Computed values

## In<sub>3</sub>Ru (P4<sub>2</sub>/mnm, No. 136), -3% uniaxial deformation along [001]
GLLB-SC results
calculated E<sub>g</sub>: 0.35 eV

## 6H-zinc sulfide, (0001) biaxial strain, ε = -4.5%
PBE+D3(BJ)+U results
calculated E<sub>g</sub>: 2.33 eV
measured: unstrained ZnS (6H, P63mc): band gap 3.84 eV

## BiSbS<sub>3</sub> (Cm, No. 8)
DFT (LDA) results
calculated E<sub>g</sub>: 0.23 eV

## HgMgSeTe (P3m1, No. 156), same cell size and shape as CdHgSeTe
MS2 results
calculated E<sub>g</sub>: 0.16 eV

## PdCaBr<sub>6</sub> (R-3, No. 148)
DFT-HSE06 results
calculated E<sub>g</sub>: 1.61 eV

## orthorhombic tridymite (silica) (C222<sub>1</sub>, No. 20)
DFT-PBEsol results
calculated E<sub>g</sub>: 5.58 eV
measured: SiO2 (amorphous): band gap 8.8 eV (photoconductivity threshold taken as the gap)

## rock-salt cesium fluoride, (001) in-plane biaxial strain of +3%, no out-of-plane cell relaxation
DFT-PBEsol results
calculated E<sub>g</sub>: 5.14 eV
measured: unstrained CsF (Fm-3m): band gap 10.0 eV

## GeTiSe4 (Cmmm)
DFT-HSE06 results
calculated E<sub>g</sub>: 0.00 eV

## fcc lithium, (111) biaxial strain, ε = +3%
DFT-PBE results
calculated E<sub>g</sub>: 0.00 eV
measured: unstrained Li (bcc, Im-3m): band gap 0 eV (a metal, no gap)

## GaSbSe<sub>2</sub>Te, two-dimensional (2D) nanosheet
DFT-PBEsol results
calculated E<sub>g</sub>: 0.00 eV

## chalcopyrite magnesium silicon nitride (I-42d, No. 122), +1.6% [001] uniaxial strain, lateral dimensions fixed
vdW-DF-cx results
calculated E<sub>g</sub>: 3.37 eV
measured: unstrained MgSiN2 (wurtzite-type superstructure, orthorhombic, Pna21): band gap 5.6 eV (powder, X-ray absorption and emission spectroscopy)

## InGa3O6 (Cm)
PBEsol+D3(BJ) results
calculated E<sub>g</sub>: 1.67 eV
measured: (In0.25Ga0.75)2O3 (alloy): band gap 4.55 eV (PLD film)